Calculated properties

At the DFT (PBEsol) level, monoclinic LiPSe₂ [No. 9] (+2.4% biaxial strain in (100), no Poisson relaxation) shows an electron effective mass of 0.36 m0.
According to SevenNet-l3i5 (machine-learned potential), tetragonal Mg₂ZrHfO₆ [No. 123] (remark: without LO-TO splitting) has a top zone-centre optical mode of 878 cm-1.
At the DFT (PBEsol) level, trigonal disodium selenite (Na₂SeO₃) [No. 150] (+0.75% (0001) biaxial strain) shows an electron effective mass of 1.16 m0.
At the AM05 level, tetragonal Cu₄SbAs [No. 99] (+2% [100] uniaxial strain) shows a calculated band gap E_g of 0.00 eV.
At the MACE-MPA-0 (machine-learned potential) level, rhombohedral indium gallium zinc oxide (InGaZnO₄) [No. 160] (-4.5% [0001] uniaxial strain) shows an energy difference ΔE with respect to the unstrained lattice of 12.44 meV per atom and a uniaxial stress (+ tensile, − compressive) of -6.954 GPa.
When TiP2S6 (Fdd2) is measured, the volume is 24.13 Å³/atom (diffraction). At the r2SCAN meta-GGA level, TiP2S6 [Fdd2] shows a volume per atom of 26.1 Å^3/atom.
According to r2SCAN meta-GGA, monoclinic In₂GeSiO₇ [No. 8] (remark: doubtful) has a hole conductivity effective mass (directional harmonic mean) of 2.140 m0.
At the r2SCAN meta-GGA level, TiNb2Mo3N6 [P3m1] (+2.25% shear strain between [11-20] and [1-100]) shows a mean density of states in a window of roughly ±0.4 eV centred on E_F of 0.424 states/eV per atom, an energy difference ΔE with respect to the unstrained lattice of 2.135 meV per atom and a τ of 3.285 GPa.
According to SCAN, cubic Laves phase CaPd₂ has a mean density of states in a window of roughly ±0.2 eV centred on E_F of 0.523 states/eV per atom.
According to AM05, tetragonal PbZnSSe [No. 123] has a calculated band gap E_g of 0.00 eV.
When unstrained TiN (Fm-3m) is measured, the volume is 9.51 Å³/atom (diffraction). According to rev-vdW-DF2, rock-salt titanium(III) nitride [No. 225] (+1.5% [111] uniaxial strain) has a volume per atom of 9.6 Å^3/atom.
Measurements on Al (Fm-3m) at ambient pressure find a volume of 16.60 Å³/atom (diffraction). At the EAM (force field) level, Al [Fm-3m] (at 4 GPa) shows a volume per atom of 15.7 Å^3/atom.
According to DFT (PBE), W3MoFe8 [P3m1] (-1% biaxial strain in the (10-10) plane) (remark: doubtful) has a unit-cell parameter c of 7.701 angstrom, a density ρ of 12.56 g/cm3, a ⟨d_NN⟩ of 2.425 angstrom, a d_min(Fe–first shell) of 2.251 angstrom, a longest Fe–X distance (X = first-shell neighbor) of 2.396 angstrom and an out-of-plane strain ε_⊥ for the (101̄0) orientation of 0.688 %.
According to DFT (PBE), orthorhombic zirconium titanate (ZrTiO₄) [No. 65] ([001] axis strained by +1.5%, remaining dimensions unchanged) has a ⟨d_NN⟩ of 2.017 angstrom, a d_min(Ti–first shell) of 1.982 angstrom and a longest Ti–X distance (X = first-shell neighbor) of 2.027 angstrom.
Experimentally, Cr (Im-3m) has a volume of 11.99 Å³/atom (diffraction). At the RPBE level, α-elemental chromium shows a volume per atom of 11.7 Å^3/atom.
At the DFT-LDA level, tetragonal SnPbSi₆ [No. 111] (remark: doubtful) shows a Voigt–Reuss–Hill shear modulus of 42.59 GPa, a Young's modulus E in the Hill approximation of 107.6 GPa, a c11 of 116.5 GPa, a c12 of 57.65 GPa, a c13 of 52.83 GPa and a c33 of 120.7 GPa.
According to DFT (PBE), an ultrathin sheet of MgNiCl₄ has a largest on-site spin moment of 1.464 Bohr magnetons.
At the CHGNet 0.3.0 (machine-learned potential) level, monoclinic TiPtS₄ [No. 10] (P = 6 GPa) shows a volume per atom of 17.0 Å^3/atom.
At the RPBE level, trigonal InAgOTe [No. 156] (keeping the YAgOTe lattice) shows a calculated band gap E_g of 0.00 eV.
According to RPBE, Cr3Si-type V₃Co (keeping the V₃Rh lattice) has a magnetic moment per atom of 0.00 Bohr magnetons per atom.
According to AM05, V3O4 [Fd-3m] has a calculated band gap E_g of 0.00 eV.
At the DFT (PBEsol) level, orthorhombic Cs₅Cl₃Br₂ [No. 65] (-1% [010] uniaxial strain) shows a longest Cl–X distance (X = first-shell neighbor) of 3.608 angstrom and a mean strain normal to the load axis of 0.282 %.
At the LAK level, orthorhombic AgAlSeS [No. 24] shows an electron effective mass of 0.23 m0.
At the DFT (PBE) level, W6ZnSiSe6 [P-6] shows a volume per atom of 19.6 Å^3/atom.